DFT results

CHGNet 0.3.0 (machine-learned potential) predicts that hexagonal carborundum (SiC) (P6_3/mmc) (+2% strain applied along the [11-20] axis) (remark: without LO-TO splitting) has a highest optical phonon frequency at Γ of 652 1/cm. As measured, unstrained SiC (3-layer polytype, F-43m) has a highest zone-centre phonon of 795 cm⁻¹ (Raman).